Simulation summary

DFT (PBEsol) run on CrGaS2Cl2, sheet, on the lattice of CrGaS2Br2 finished: largest local magnetic moment (spin contribution) = 2.691 μB
r2SCAN meta-GGA run on Ba2TiVS6 [P-3m1] finished: largest local magnetic moment (spin contribution) = 0.574 μB
PBE+U run on monoclinic Ba₃PdCrO₆ [C2/c] finished: largest local magnetic moment (spin contribution) = 3.660 μB
DFT (PBE) run on tetragonal LiNiO₂ [I4₁/amd] (remark: doubtful) finished: largest local magnetic moment (spin contribution) = 0.732 μB
PBE+U run on monoclinic NaMnTaO₅ [C2/c] finished: largest local magnetic moment (spin contribution) = 3.020 μB
DFT (PBE) run on cubic K₂WCuF₆ [Fm-3m] finished: largest local magnetic moment (spin contribution) = 0.000 μB
HSE06 hybrid DFT run on FePS₄, atomically thin sheet, keeping the NiPS₄ lattice finished: largest local magnetic moment (spin contribution) = 1.137 μB
PBE+U run on V4BiO10 [C2/m] finished: largest local magnetic moment (spin contribution) = 1.060 μB
HSE06 hybrid DFT run on scacchite (MnCl₂) [R-3m] (remark: not the ground state) finished: largest local magnetic moment (spin contribution) = 4.493 μB
r2SCAN meta-GGA run on Co3O4 [Fd-3m] finished: largest local magnetic moment (spin contribution) = 2.493 μB; vs lab value: ordered moment 3.02 μB (normal spinel, for Co)
HSE06 hybrid DFT run on orthorhombic VWSe₅ [Pmn2₁], pressure: 2.5 GPa finished: largest local magnetic moment (spin contribution) = 1.384 μB
PBE0 run on monoclinic ScAu₂FeO₄ [C2/m], +1% (001) biaxial strain, out-of-plane dimension fixed finished: largest local magnetic moment (spin contribution) = 4.209 μB
PBE+U run on orthorhombic InNiHfF₇ [Cmcm] finished: largest local magnetic moment (spin contribution) = 1.860 μB
PBE+U run on orthorhombic KMnSnF₇ [Cmcm] finished: largest local magnetic moment (spin contribution) = 4.680 μB
AM05 run on monoclinic AgCrS₂ [C2/m], biaxially strained by +2.4% in the (001) plane finished: largest local magnetic moment (spin contribution) = 2.538 μB; vs lab value: unstrained AgCrS2 (R3m): ordered moment 2.66 μB (for Cr, 1.5 K, neutron powder diffraction)
RPBE run on tetragonal Eu₂CdZn [P4/mmm] finished: largest local magnetic moment (spin contribution) = 6.979 μB
r2SCAN meta-GGA run on NaMnTaO4 [P4122] finished: largest local magnetic moment (spin contribution) = 4.510 μB
HSE06 hybrid DFT run on karelianite (V₂O₃) finished: largest local magnetic moment (spin contribution) = 1.517 μB; vs lab value: ordered moment 1.2 μB (for V)
PBE+U run on orthorhombic Ba₂CoGaO₅ [Ima2] finished: largest local magnetic moment (spin contribution) = 2.650 μB
r2SCAN meta-GGA run on rhombohedral ZnMn₃O₇ [R-3] finished: largest local magnetic moment (spin contribution) = 2.940 μB
DFT (PBEsol) run on cubic MnGa₄ [Im-3m] finished: largest local magnetic moment (spin contribution) = 1.054 μB; vs lab value: ordered moment 0.8 μB (cubic PtHg4 type, for Mn, 1.5 K, neutron powder diffraction)
PBE+U run on tetragonal Sr₂LuV₃O₈ [P4mm] finished: largest local magnetic moment (spin contribution) = 1.870 μB
HSE06 hybrid DFT run on rhombohedral NaY₂FeO₆ [R-3], [0001] axis strained uniaxially by -1.5% finished: largest local magnetic moment (spin contribution) = 2.678 μB
r2SCAN meta-GGA run on monoclinic TiFeO₂F₂ [C2/c] finished: largest local magnetic moment (spin contribution) = 3.650 μB
DFT (PBE) run on cubic Hf₆Co₇Zn₁₆ [Fm-3m] finished: largest local magnetic moment (spin contribution) = 0.710 μB
DFT (PBE) run on Bi2CrIrO6 [P4mm] finished: largest local magnetic moment (spin contribution) = 2.221 μB
DFT (PBE) run on hexagonal Mn₂SeTe [P-6m2], biaxially strained by +1% in the (11-20) plane finished: largest local magnetic moment (spin contribution) = 3.907 μB, ΔE vs. the undeformed cell = 0.902 meV per atom, average of the two in-plane principal stresses (tension taken as positive) = 0.945 GPa
PBE+U run on hexagonal LiMnF₃ [P6₃22] finished: largest local magnetic moment (spin contribution) = 4.680 μB
WC run on orthorhombic VSeO₅ [Pnma], keeping the SnSeO₅ lattice finished: largest local magnetic moment (spin contribution) = 1.065 μB
PBE+U run on monoclinic K₃FeAs₂O₈ [C2/c] finished: largest local magnetic moment (spin contribution) = 4.340 μB
PBE+U run on orthorhombic Gd₃Mn₂Ge₃ [Cmcm] finished: largest local magnetic moment (spin contribution) = 7.040 μB
PBE+D3(BJ) run on hexagonal AlVO₂Se₂ [P-6m2] finished: largest local magnetic moment (spin contribution) = 0.389 μB